Calculated properties

DFT (PBEsol) gives theta-TaN (P-6m2, no. 187) an atomic volume of 10.7 Å3/atom. In experiments on it, the volume is 10.78 Å³/atom (diffraction). DFT (PBEsol) gives NbVO5 (Cm) (-1.5% biaxial strain in the (001) plane) a lattice parameter a of 12.09 Å, a cell parameter along the b axis of 3.644 Å, a unit cell dimension c of 4.070 Å, a theoretical density of 4.145 g/cm^3, a mean nearest-neighbor separation of 1.753 Å and a distance from oxygen to the closest atom in its first coordination shell of 1.587 Å. r²SCAN+rVV10 gives PbGeO3 (R32, no. 155) an atomic volume of 12.8 Å3/atom. Measurements on PbGeO3 (R-3) find a volume of 17.08 Å³/atom (293 K, diffraction). MACE-MPA-0 (machine-learned potential) gives InCaRbP2 (P-4m2, no. 115) an atomic volume of 34.3 Å3/atom. GLLB-SC predicts that rock-salt MgO (+0.75% uniaxial strain along [110]) has an electron effective mass m* of 0.40 m_e. DFT (PBEsol) gives Ti2SrBaO6 (I4mm, no. 107) (+1.5% uniaxial strain along [100]) an electron effective mass m* of 0.57 m_e. DFT (PBE) gives NaBiTe2 (I41/amd) an electron effective mass m* of 0.06 m_e. DFT (LDA) gives SiGe (Pmma, no. 51) (+2% biaxial strain in the (010) plane) (remark: without LO-TO splitting) a top zone-centre optical mode of 464 1/cm. As measured, Si0.5Ge0.5 (diamond-type random alloy, Fd-3m) has a highest zone-centre phonon of 490 cm⁻¹ (film, 300 K, Raman scattering).